Calculated properties

Within SevenNet-0 (machine-learned potential), CrPt2 (I4/mmm, tetragonal) is found to have an E_form of -0.28 eV/atom.
Mn4Co8SnPb3 (Pm-3m, cubic) (-1.6% uniaxial strain along [001]) was studied in PBEsol, where its atomic volume equals 13.3 Å3/atom.
Within HSE06, Ti5Pt3 (P-4m2) is found to have a near-Fermi-level density of states (DOS, window half-width ≈ 0.2 eV) of 0.405 states/eV per atom.
Within BEEF-vdW, Ru2Cu7Al3 (I-4m2, tetragonal) (+3% biaxial strain in the (001) plane) is found to have a near-Fermi-level density of states (DOS, window half-width ≈ 0.4 eV) of 0.446 states/eV per atom and a max. atomic spin moment ms of 0.001 μ_B.
Within LDA+U+SOC, Ba2FePbO6 (Fm-3m, cubic) (at 3 GPa) (remark: not the ground state) is found to have a net spin moment of 0.40 μ_B/atom.
VNi2Sn (P21/m) was studied in r2SCAN, where its atomic volume equals 13.7 Å3/atom. Experimentally, VNi2Sn (Fm-3m) has a volume of 13.74 Å³/atom (diffraction).
Within HSE06, Ca2BiI (R-3m, rhombohedral) is found to have an atomic volume of 36.3 Å3/atom.
Within HSE06, Y2NiAl4Si2 (I4/mmm, tetragonal) is found to have a calculated Eg of 0.00 eV.
Within HSE06, YIrFeB2 (I-4m2, tetragonal) is found to have an atomic volume of 13.4 Å3/atom.
K2CuAgHf2Te6 (Amm2) was studied in HSE06, where its calculated Eg equals 0.39 eV.
MgHg2Se3 (Cc, monoclinic) was studied in SevenNet-0 (machine-learned potential), where its atomic volume equals 29.6 Å3/atom.
Within AM05, Zr2PtRu3Si4 (P-4m2) is found to have an atomic volume of 15.4 Å3/atom.
AgCuBi (I4/mmm, tetragonal) (+2.4% uniaxial strain along [100]) was studied in PET-MAD-S 1.6 (machine-learned potential), where its atomic volume equals 20.3 Å3/atom.
LaAu2Li2 (I4/mmm) (+1.6% biaxial strain in the (001) plane) was studied in HISS+SOC, where its atomic volume equals 21.7 Å3/atom.
Within HSE06, Sr3Al2In4 (C2/m, monoclinic) is found to have a near-Fermi-level density of states (DOS, window half-width ≈ 0.2 eV) of 0.307 states/eV per atom.
NiPbH6 (R-3m, rhombohedral) was studied in HSE06, where its atomic volume equals 9.1 Å3/atom.
InGa6N4As3 (R3m, rhombohedral) (+1% biaxial strain in the (0001) plane, other dimensions held) was studied in optPBE-vdW, where its near-Fermi-level density of states (DOS, window half-width ≈ 0.4 eV) equals 0.107 states/eV per atom.
Pt3Ag5 (Cmmm, orthorhombic) was studied in SevenNet-l3i5 (machine-learned potential), where its E_form equals 0.02 eV/atom.
La4Ni3PtO10 (P-1) (-1% biaxial strain in the (001) plane) was studied in HSEsol, where its max. atomic spin moment ms equals 1.708 μ_B.
Ca2NbN3 (C2/c, monoclinic) (-3% biaxial strain in the (010) plane, other dimensions held) was studied in r2SCAN, where its hole effective mass mh* harmonically averaged over directions equals 1.597 m0, its energy difference ΔE with respect to the unstrained lattice equals 19.84 meV atom⁻¹ and its half-trace of the in-plane stress tensor (compression negative) equals -6.820 GPa.
arsenic monoselenide (AsSe) (P2_1/c, monoclinic) (+1% uniaxial strain along [010]) was studied in HSE06+D3(BJ), where its calculated Eg equals 1.83 eV. When unstrained AsSe (amorphous) is measured, the optical gap is 1.55 eV (298 K, photon energy where absorption coefficient is about 8 cm-1, optical transmission).
Within HSE06, ZnCd4Se2Te3 (Cm) is found to have a calculated minimum direct band gap of 1.244 eV.
Within MEAM (force field), Mn5Ni (Amm2, orthorhombic) is found to have an atomic volume of 12.2 Å3/atom.
MgCa (Pm-3m) was studied in BLYP, where its bulk modulus equals 22 GPa.